First-principles data

With r²SCAN, we obtain for triclinic Mg2S2Se3TeZn4 (P1, triclinic) a mean atomic volume of 23.7 A^3/atom. With PBEsol, we obtain for tetragonal Al3PSb2 (I-4m2, tetragonal) a mean atomic volume of 26.1 A^3/atom. With MACE-MPA-0 (machine-learned potential), we obtain for Cu2GeS2Se (Imm2) (-0.5% biaxial strain in the (001) plane) a mean atomic volume of 19.7 A^3/atom. Calculations on tetragonal AgCa2GaTe4 (I-42m, tetragonal) with r²SCAN yield a mean atomic volume of 37.3 A^3/atom. Calculations on monoclinic BrClH2K4 (P2/m, monoclinic) (-3% biaxial strain in the (001) plane) with PET-OMat-S (machine-learned potential) yield a mean atomic volume of 28.3 A^3/atom. With rVV10, we obtain for InSbGeTe4 (R3m) (-2% biaxial strain in the (0001) plane) a mean atomic volume of 31.2 A^3/atom. Experimentally, unstrained SrCO3 (Pnma) has a volume of 12.84 Å³/atom (diffraction). With HSE06, we obtain for rhombohedral strontium carbonate (R3m, rhombohedral) (+1% uniaxial strain along [1-100]) a mean atomic volume of 13.2 A^3/atom. Calculations on orthorhombic Ga2InP3 (Cmc2_1, orthorhombic) (-2.4% biaxial strain in the (100) plane) with GFN1-xTB (tight binding) yield a mean atomic volume of 22.7 A^3/atom. Calculations on orthorhombic CaO4Zn3 (Amm2, orthorhombic) with rigid-ion Morse (force field) yield a mean atomic volume of 13.8 A^3/atom. With PBEsol, we obtain for rhombohedral BaFGe (R-3m, rhombohedral) a mean atomic volume of 23.2 A^3/atom. With PBEsol, we obtain for orthorhombic ordered Hf0.5Zr0.5O2 (Pmn2_1, orthorhombic) (-3% uniaxial strain along [100]) a mean atomic volume of 9.7 A^3/atom. Calculations on PbZn3TeSe2S (Pm) with LDA yield a mean atomic volume of 24.3 A^3/atom. In experiments on RuZr (Pm-3m), the volume is 17.16 Å³/atom (diffraction). Calculations on B2 RuZr (Pm-3m, cubic) with r²SCAN yield a mean atomic volume of 17.3 A^3/atom. Calculations on tetragonal Cs2GeHgSe4 (I-42m, tetragonal) with PBEsol yield a mean atomic volume of 31.6 A^3/atom. With HISS, we obtain for tetragonal AgAsCuO4 (I-4, tetragonal) (remark: doubtful: it relaxed to a cell whose proportions differ from the given one's by over 8%) a mean atomic volume of 14.3 A^3/atom. Experiment gives unstrained Ca2CuO3 (Immm) a volume of 12.56 Å³/atom (diffraction). With r²SCAN, we obtain for orthorhombic dicalcium cuprate (Immm, orthorhombic) (+2% biaxial strain in the (100) plane) a mean atomic volume of 12.8 A^3/atom. With EAM (force field), we obtain for orthorhombic Mo5Ta (Cmmm, orthorhombic) (-1% biaxial strain in the (001) plane) a mean atomic volume of 15.8 A^3/atom. With HISS+SOC, we obtain for BaZrAg (P4/nmm) a mean atomic volume of 31.8 A^3/atom. With revTPSS, we obtain for tetragonal AlC2Ti (P4/mmm, tetragonal) a mean atomic volume of 10.0 A^3/atom. Calculations on rhombohedral CuSe2Y (R-3m, rhombohedral) with MACE-MPA-0 (machine-learned potential) yield a mean atomic volume of 30.0 A^3/atom. Calculations on orthorhombic PdPtRhZr (Pmmm, orthorhombic) with PET-OMat-S (machine-learned potential) yield a mean atomic volume of 16.1 A^3/atom. With LDA, we obtain for Cu2GaAl2 (P-3m1) a mean atomic volume of 14.1 A^3/atom. Calculations on tetragonal AuLi4 (I4/mmm, tetragonal) with MS-B86bl yield a mean atomic volume of 17.5 A^3/atom. Experiment gives unstrained FeGe (P213) a volume of 12.89 Å³/atom (diffraction). With r²SCAN, we obtain for hexagonal FeGe (P6/mmm) (+1.5% biaxial strain in the (10-10) plane) a mean atomic volume of 15.1 A^3/atom. Calculations on tetragonal Au4Pt (I4/m, tetragonal) with PBEsol yield a mean atomic volume of 16.6 A^3/atom. Calculations on monoclinic MoNb3W4 (Cm, monoclinic) with SevenNet-l3i5 (machine-learned potential) yield a mean atomic volume of 16.8 A^3/atom. With r²SCAN, we obtain for rhombohedral BiInS2 (R-3m, rhombohedral) a mean atomic volume of 26.2 A^3/atom. With HSE06, we obtain for ScSnTe (P4/nmm) (at 1 GPa) a mean atomic volume of 24.7 A^3/atom. Calculations on L12 Ni3Pd (Pm-3m) with LAK yield a mean atomic volume of 12.6 A^3/atom. Calculations on orthorhombic Ba2O3Sr (Cmcm, orthorhombic) with rigid-ion Morse (force field) yield a mean atomic volume of 19.6 A^3/atom. Calculations on orthorhombic HfPt2Sr (Cmmm, orthorhombic) with HSE06 yield a mean atomic volume of 21.6 A^3/atom. Calculations on trigonal ordered W0.25Mo0.75S0.25Se1.75 (P3m1, trigonal) (at 3 GPa) with r²SCAN+D3(BJ) yield a mean atomic volume of 19.1 A^3/atom.